SeOF2 [Pca21], at 2 GPa by r2SCAN+D3(BJ) (remark: without LO-TO splitting) → highest-frequency Γ mode without LO–TO splitting 945 cm-1
RbIrS2 [R3m] by DFT (r2SCAN) → atomic volume 21 Å3/atom
AlYO3 [R-3] by DFT (r2SCAN) → atomic volume 11 Å3/atom; vs experiment: AlYO3 (P63/mmc): volume 12.34 Å³/atom (diffraction)
TiNbMoPt [F-43m] by DFT (PBEsol) → DOS near EF (about ±0.2 eV) 0.948 states/eV per atom, average vF 3.337 10⁵ m/s, VRH shear modulus G 81.43 GPa, Young's modulus (Voigt–Reuss–Hill average) 217.8 GPa, elastic modulus C11 320.4 GPa, elastic modulus C12 175.1 GPa
Ru3Ni2Al5 [P4/mmm] by DFT (r2SCAN) → DOS near EF (about ±0.2 eV) 0.536 states/eV per atom
CsZnAs [P63/mmc] by DFT (PBEsol) → elastic modulus C13 9.15 GPa, elastic modulus C33 53.71 GPa, elastic modulus C44 14.82 GPa, Poisson's ratio νH in the Hill approximation 0.227, polycrystalline longitudinal elastic wave velocity vl 3.544 km s⁻¹, polycrystalline transverse sound velocity 2.106 km s⁻¹
Al2CS [I-42d] by DFT (PBEsol) → static dielectric constant ε0 11
Pt2AlGe [Pmc21] by hybrid DFT (HSE06) (remark: doubtful: the cell and its end members may not have kept one structure) → formation energy referenced to the Pnma phases of PtGe and PtAl -36.54 meV atom⁻¹
TiSSe [R-3m] by rVV10 (remark: without LO-TO splitting) → highest-frequency Γ mode without LO–TO splitting 349 cm-1
Ga2AlAsSe3 [Cm] by DFT (PBEsol) → harmonic average of the effective mass of holes over crystal directions 0.677 m0, VRH shear modulus G 25.24 GPa, Young's modulus (Voigt–Reuss–Hill average) 62.76 GPa, Poisson's ratio νH in the Hill approximation 0.243, polycrystalline longitudinal elastic wave velocity vl 3.970 km s⁻¹, polycrystalline transverse sound velocity 2.313 km s⁻¹
HfSnSi2O8 [I-4m2] by hybrid DFT (HSE06) → E_f -2.8 eV atom⁻¹
Co2P2SeS [P2_1] by HSEsol (remark: doubtful) → me* 1.98 m0
Co2CuAl [I4/mmm] by WC (remark: doubtful: it includes the strain energy of another functional's geometry) → E_f -0.1 eV atom⁻¹
YNiMnZn [R3m] by hybrid DFT (HSE06) → calculated Eg 0.0 eV
Zr3SSe5 [P3m1], +2% biaxial strain in the (0001) plane, other dimensions held by GFN1-xTB (tight binding) (remark: doubtful: it relaxed to a cell whose proportions differ from the given one's by over 8%) → strain energy 6.799 meV atom⁻¹, direction-averaged in-plane stress σip (positive for tension) 2.180 GPa
Pt4Al [I4/m] by SG4 → calculated Eg 0.0 eV
K3NbSeTe3 [R3m] by PET-OMat-S (machine-learned potential) → E_f -0.9 eV atom⁻¹
CoNi5 [P-62m] by EAM (force field) → softest optical mode frequency at q = 0 (negative if unstable) 136.4 cm-1
CaY2Pt2Au [I4mm] by DFT (r2SCAN) → DOS near EF (about ±0.4 eV) 0.530 states/eV per atom, highest zone-center phonon frequency of the computed cell 207.6 cm-1, formation energy referenced to the P4/mmm phases of CaY2Au3 and CaY2Pt3 4.159 meV atom⁻¹
Al2In3NAs4 [Cm] by DFT (PBEsol) → E_f -0.2 eV atom⁻¹
Ce2Mn2SiGe [P4mm] by DFT (r2SCAN) → DOS near EF (about ±0.4 eV) 1.735 states/eV per atom, highest zone-center phonon frequency of the computed cell 354.3 cm-1, formation energy referenced to the P4/nmm phases of CeMnSi and CeMnGe 2.27 meV atom⁻¹
TiNb5In2 [I4/mmm] by PET-OMAD-S (machine-learned potential) → E_f 0.0 eV atom⁻¹
In3Al3P2Sb4 [P3m1] by MACE-MPA-0 (machine-learned potential) → softest optical mode frequency at q = 0 (negative if unstable) 29.02 cm-1
InSbS3 [Pmn21], on the lattice of BiSbS3 by rVV10 (remark: doubtful: a control may not isolate what it is meant to, or may not be quite as described; without LO-TO splitting) → highest-frequency Γ mode without LO–TO splitting 325 cm-1
HfSn3S8 [P2] by DFT (r2SCAN) → E_f -0.7 eV atom⁻¹
BaSr3Mg2Sb4 [Cm] by hybrid DFT (HSE06) → calculated Eg 1.4 eV
1T-titanium(IV) sulfide by GFN1-xTB (tight binding) (remark: doubtful: it relaxed to a cell whose proportions differ from the given one's by over 8%) → atomic volume 17 Å3/atom; vs experiment: volume 18.96 Å³/atom (diffraction)
Mg4TeO3 [P63mc] by DFT (PBEsol) → static dielectric constant ε0 12
In5GaAsPSb4 [Cm], -0.5% uniaxial strain along [100] by DFT (PBEsol) → atomic volume 31 Å3/atom
InPd [P6_3/mmc], on the lattice of InCu by r2SCAN+rVV10 → calculated Eg 0.0 eV; vs experiment: unstrained InPd (B2, Pm-3m): band gap 0 eV (a metal, no gap)
Rb2CuBi [Cmcm] by hybrid DFT (HSE06) → E_f -0.3 eV atom⁻¹
TiSi2-type titanium digermanide, -1.5% uniaxial strain along [001] by PET-OMAD-S (machine-learned potential) → softest optical mode frequency at q = 0 (negative if unstable) 105.0 cm-1